When Al is calculated with EAM (force field), the shear modulus (VRH average) is 25.66 GPa, the E_VRH is 69.09 GPa, the single-crystal elastic constant C11 is 104.6 GPa, the single-crystal elastic constant C12 is 59.97 GPa and the single-crystal elastic constant C44 is 28.17 GPa. In experiments on Al (Fm-3m), the shear modulus is 26 GPa (typical value), the Young's modulus is 70.3 GPa (isotropic), the C11 is 106.8 GPa (fcc, 298 K), the C12 is 60.7 GPa (fcc, 298 K) and the C44 is 28.2 GPa (fcc, single crystal).

When SnTiS₂Se₂ [P2/m] (lattice parameters set to SnHfS₂Se₂ values) is calculated with LDA, the D(E) averaged from about 0.2 eV below to about 0.2 eV above EF is 0.309 states/eV per atom.

When Al₂PAs [R3m] is calculated with PBEsol, the average electron effective mass is 0.32 m₀.

We ran PBE on InAs (+3% (110) biaxial strain, out-of-plane dimension fixed) (remark: without LO-TO splitting) and found that its highest Γ-point phonon frequency is 189 cm-1. Experimentally, unstrained InAs (zinc blende, F-43m) has a highest zone-centre phonon of 218.7 cm⁻¹ (300 K, micro-Raman backscattering).

When Ni₈Ge₃Si [Pmm2] (-0.75% strain applied along the [010] axis) is calculated with r2SCAN, the lattice parameter a is 3.962 Å, the b lattice parameter is 4.973 Å, the length of lattice vector c is 6.855 Å, the D_calc is 8.796 g/cm^3, the average nearest-neighbor distance ⟨dNN⟩ is 2.339 Å and the smallest first-neighbour distance of germanium is 2.278 Å.

We ran PBEsol on hcp Ta and found that its D(E) averaged from about 0.2 eV below to about 0.2 eV above EF is 1.229 states/eV per atom, its mean Fermi speed is 5.185 10⁵ m/s and its ΔE relative to P42/mnm is 281.9 meV/atom.

When GePbO₂ [P4mm] is calculated with vdW-DF-cx (remark: without LO-TO splitting), the highest Γ-point phonon frequency is 428 cm-1.

When SbBN₂ [P6̄2m] is calculated with SevenNet-0 (machine-learned potential) (remark: doubtful: it includes the strain energy of another functional's geometry), the enthalpy of formation is 0.14 eV atom⁻¹.

When In₂NSb [P4̄m2] is calculated with PBE (remark: without LO-TO splitting), the highest Γ-point phonon frequency is 373 cm-1.

We ran PBE on Ag₃In₃SnSb [Pm] and found that its enthalpy of formation is 0.03 eV atom⁻¹.

We ran PBEsol on BaNi₂AsBi [I4mm] and found that its D_calc is 8.255 g/cm^3, its average nearest-neighbor distance ⟨dNN⟩ is 2.600 Å, its lattice parameter a is 4.313 Å, its length of lattice vector c is 11.65 Å and its average Bi-site bond length (4 nearest neighbors) is 2.587 Å.

When ReWS₄ [P6̄m2] (lattice parameters set to TaWS₄ values) is calculated with PBE, the net magnetization is 0.10 μB/atom.

We ran PET-OMat-S (machine-learned potential) on CoPtNi6 [Pmm2] and found that its minimum optical phonon frequency ω_min at the Γ point (imaginary modes negative) is 119.8 cm-1.

We ran LDA on Sr₂HfTiO₆ [I4/m] (remark: without LO-TO splitting) and found that its highest Γ-point phonon frequency is 839 cm-1.

We ran r2SCAN0 on AlN [P6₃/mmc] (starting from the NiAs-type structure) and found that its calculated band gap is 7.51 eV. Experimentally, AlN (wurtzite, P63mc) has a band gap of 6.2 eV (298 K).

We ran PW91 on MgW₂ [Fd3̄m] and found that its D(E) averaged from about 0.2 eV below to about 0.2 eV above EF is 1.025 states/eV per atom, its shear modulus (VRH average) is 66.92 GPa, its E_VRH is 177.7 GPa, its single-crystal elastic constant C11 is 236.3 GPa, its single-crystal elastic constant C12 is 139.1 GPa and its single-crystal elastic constant C44 is 82.91 GPa.